Compound  Space group  Case  lab value  Theory  Remark  Result
PdBr2  Pa-3  -  -  HISS  -  computed band gap 0.0 eV
YCu2Ga2  P4/nmm  -  -  DFT-LDA  doubtful  density of states within about 0.2 eV of the Fermi level 0.507 states/eV per atom
SrTi2O4  Cmcm  -  -  PET-OMat-S (machine-learned potential)  -  volume 12 Å³ per atom
HfSSe  C2/m  external pressure of 1.5 GPa  -  rev-vdW-DF2  -  volume 23 Å³ per atom
Y3Cd4Al2  C2/m  -  -  GGA-PBEsol  -  lowest optical phonon at the zone centre (negative if imaginary) 42.35 cm⁻¹
BaZrPd2Sb2  P-3m1  +3% biaxial strain in the (0001) plane, other dimensions held  -  SCAN  -  density of states within about 0.2 eV of the Fermi level 0.470 states/eV per atom
Ti3MoSi4C8  R3m  external pressure of 6 GPa  -  DFT-LDA  -  density of states within about 0.4 eV of the Fermi level 0.233 states/eV per atom
γ-MoC  P-6m2  -  -  PBEsol+DMFT  -  largest lasting moment of a d shell in the paramagnet 0.009 μB; largest instantaneous moment of a d shell 1.704 μB; mass enhancement of the quasiparticles 1.061
GaInPAs  Pmm2  -  -  GGA-PBEsol  -  computed band gap 0.3 eV
C18H4F4N4O4  P-1  -  -  r2SCAN+D4  without LO-TO splitting  top optical phonon 3218 cm⁻¹
NbCu2Al  Fm-3m  -  -  PET-OMat-S (machine-learned potential)  -  lowest optical phonon at the zone centre (negative if imaginary) 152.1 cm⁻¹
TaPt2S4Te2  C2/m  (001) plane strained biaxially by +4.5%, remaining dimensions unchanged  -  HSE  doubtful: the run may have ended in a false, metastable or unconverged electronic or spin state  density of states within about 0.2 eV of the Fermi level 0.285 states/eV per atom
CuCo2Al3  I4/mmm  -  -  HSE  -  computed band gap 0.0 eV
Cd5BeS3Te3  Cm  -1.2% biaxial strain in the (001) plane  -  r²SCAN  -  volume 27 Å³ per atom
Au8Li  I4/mmm  -  -  DFT-LDA  -  volume 16 Å³ per atom
MgTiN2  P3m1  -  -  GGA-PBEsol  -  elastic constant C33 409.0 GPa; elastic constant C44 1.77 GPa; Poisson's ratio (Hill average) 0.417
Fe2AuCo2NiGa2  P-4m2  -  -  GGA-PBEsol  -  volume 12 Å³ per atom
Zr2V2PtSe10  P3m1  in the Zr2Sn2PtSe10 lattice  -  r2SCAN+rVV10  -  mean distance to the nearest neighbour 2.618 Å; mean distance from the V site to its 6 nearest neighbours 2.584 Å
vacancy-ordered double perovskite cesium hexachloroplatinate  -  +0.8% uniaxial strain parallel to [110]  -  HSE  doubtful  mean electron mass 0.80 electron masses
AuSbAs  P2_13  external pressure of 2 GPa  -  PBEsol+SOC  -  volume 22 Å³ per atom
Ti3Co2Si3  Cmcm  uniaxially strained by +2.4% along [010], zero transverse strain  -  PET-OMat-S (machine-learned potential)  -  energy relative to the unstrained cell 5.927 meV/atom; uniaxial stress, positive in tension 5.657 GPa
AgInTe2  P3m1  -0.8% biaxial strain in the (0001) plane  unstrained AgInTe2 (I-42d): volume = 33.02 Å³/atom (diffraction)  MACE-MPA-0 (machine-learned potential)  -  volume 35 Å³ per atom
Cu2B2S3Se  P1  -  -  HSE  -  volume 15 Å³ per atom
AuAgSn4  C2/m  -  -  r²SCAN  -  energy of formation 0.0 eV per atom